First-principles data

compound & space group & case & observed & functional & longitudinal speed of sound in a polycrystal [km/s] & transverse speed of sound in a polycrystal [km/s] & elastic Debye temperature [K] \\
\hline
ZnSiN2 & R-3m & +3% uniaxial strain along [1-100] & - & GGA-PBEsol & 8.177 & 4.497 & 726.0 \\
rhombohedral aluminum hydride & R-3c, rhombohedral & +2% biaxial strain in the (10-10) plane & - & GGA-PBEsol & 7.923 & 5.524 & 887.2 \\
elpasolite cesium sodium yttrium fluoride & Fm-3m, cubic & - & - & PET-OMAD-S (machine-learned potential) & 3.701 & 2.068 & 260.1 \\
cubic NiHfGe & F-43m, cubic & - & - & PET-OMat-S (machine-learned potential) & 4.974 & 2.867 & 371.2 \\
rock-salt PbSe & Fm-3m & - & longitudinal speed of sound = 3200 m/s (300 K, ultrasonic pulse-echo), transverse speed of sound = 1750 m/s, or 1.75 km/s (300 K, ultrasonic pulse-echo), Debye temperature = 138 K (200 K, calorimetric) & LDA & 3.455 & 1.922 & 210.6 \\
indium antimonide-I & - & - & longitudinal speed of sound = 3.7 km/s, transverse speed of sound = 1.91 km/s (293 K), Debye temperature = 206 K (calorimetric, limit T to 0 K) & GGA-PBE & 3.420 & 1.897 & 190.0 \\
cubic lithium hydride & Fm-3m, cubic & - & longitudinal speed of sound = 10.67 km/s (polycrystal, 298 K, 6Li isotope, ultrasound), transverse speed of sound = 6.75 km/s (polycrystal, 298 K, 7Li isotope, ultrasound), Debye temperature = 936 K (0 to 298 K, calorimetric, average over temperature range) & GGA-PBEsol & 10.78 & 7.323 & 1196 \\
cubic BiAu2 & Fd-3m, cubic & - & Debye temperature = 153 K (cubic Laves phase, single crystal, calorimetric, low-temperature heat capacity) & PET-OMAD-S (machine-learned potential) & 3.095 & 1.254 & 153.7 \\
tetragonal B2AsSb & P-4m2, tetragonal & +1% biaxial strain in the (100) plane & - & GGA-PBEsol & 6.571 & 4.199 & 545.8 \\
B2 AlIr & - & - & - & PET-OMAD-S (machine-learned potential) & 5.271 & 2.888 & 404.1 \\
rhombohedral HfY2B6 & R-3m, rhombohedral & - & - & GGA-PBEsol & 8.057 & 5.224 & 765.8 \\
B2 AgSc & - & - & - & PET-OMAD-S (machine-learned potential) & 4.421 & 2.213 & 275.4 \\
fluorite-type barium chloride & - & - & - & PET-OMAD-S (machine-learned potential) & 3.457 & 1.552 & 164.6 \\
L21 AlPd2Hf & - & at 16 GPa & AlPd2Hf (cubic Heusler, Fm-3m) at ambient pressure: Debye temperature = 177 K (calorimetric, heat capacity) & PET-OMAD-S (machine-learned potential) & 4.882 & 1.790 & 246.8 \\
OsAl2 & I4/mmm & +0.5% biaxial strain in the (110) plane & - & GGA-PBEsol & 6.321 & 3.881 & 530.9 \\
antifluorite beryllium carbide & - & +0.8% uniaxial strain along [111] & - & GGA-PBEsol & 14.43 & 9.738 & 1678 \\
Cu3Au-type AuAg3 & - & - & - & PET-OMAD-S (machine-learned potential) & 3.705 & 1.790 & 234.6 \\
B1 magnesium oxide & - & - & longitudinal speed of sound = 9.699 km/s (rock salt, 298 K, Hill average of single-crystal elastic constants, ultrasonic pulse), transverse speed of sound = 6.05 km/s (rock salt, polycrystal), Debye temperature = 946 K (calorimetric, low-temperature limit) & GGA-PBEsol & 9.611 & 5.964 & 930.0 \\
B2 RuAl & Pm-3m & - & - & PET-MAD-S 1.6 (machine-learned potential) & 6.546 & 3.666 & 513.5 \\
cubic InPt3 & Pm-3m, cubic & on the lattice of Ag3In & unstrained InPt3 (Cu3Au type, Pm-3m): Debye temperature = 272 K (calorimetric, extrapolated to 0 K) & PET-OMAD-S (machine-learned potential) & 3.081 & 1.359 & 175.1 \\
PtCuAl2 & P3m1 & - & - & GGA-PBEsol & 4.648 & 2.192 & 302.2 \\
cubic RuMoWTa & F-43m, cubic & - & - & MACE-MPA-0 (machine-learned potential) & 5.348 & 2.538 & 338.1 \\
fluorite-type SrCl2 & Fm-3m & at 1 GPa & SrCl2 (fluorite, Fm-3m) at ambient pressure: longitudinal speed of sound = 4.284 km/s (single crystal, 298 K, isotropic Hill average from single-crystal elastic constants, Brillouin scattering), transverse speed of sound = 2.173 km/s (298 K, isotropic Hill average from single-crystal constants, Brillouin scattering elastic constants), Debye temperature = 235.7 K (300 K, from elastic constants, from Hill average velocities, pulse ultrasonic elastic constants) & PET-OMAD-S (machine-learned potential) & 4.379 & 2.197 & 245.2 \\
fluorite-type LuH2 & Fm-3m & - & Debye temperature = 361 K & PET-OMAD-S (machine-learned potential) & 5.014 & 3.205 & 483.0 \\
B1 rubidium chloride & - & - & longitudinal speed of sound = 3.074 km/s (rock salt, 298 K, Hill average of single-crystal elastic constants, ultrasonic pulse), transverse speed of sound = 1.65 km/s (298 K), Debye temperature = 162 K (from elastic constants) & LDA & 3.367 & 1.780 & 185.5 \\
MgZnO2 & P-6m2 & -1% biaxial strain in the (0001) plane & - & GGA-PBEsol & 6.900 & 3.330 & 500.3 \\
cubic barium fluoride & Fm-3m, cubic & - & longitudinal speed of sound = 4.35 km/s (fluorite, polycrystal), transverse speed of sound = 2.284 km/s (fluorite, 298 K, Hill average, pulse superposition), Debye temperature = 282 K (from elastic constants, ultrasonic elastic constants at low temperature) & GGA-PBEsol & 4.386 & 2.266 & 282.1 \\
cubic GaAl3P4 & P-43m, cubic & - & - & PET-OMAD-S (machine-learned potential) & 7.067 & 3.940 & 478.1 \\
IrPt & P4/mmm & - & - & GGA-PBE & 4.663 & 2.420 & 326.6 \\
cubic InLu3C & Pm-3m, cubic & - & - & PET-OMAD-S (machine-learned potential) & 4.137 & 2.525 & 300.6 \\
B2 rhodium aluminide & Pm-3m, cubic & - & - & GGA-PBEsol & 6.500 & 3.495 & 492.5 \\
trigonal Ag3Mg2Li & P-3m1, trigonal & - & - & LDA & 4.086 & 1.986 & 262.6 \\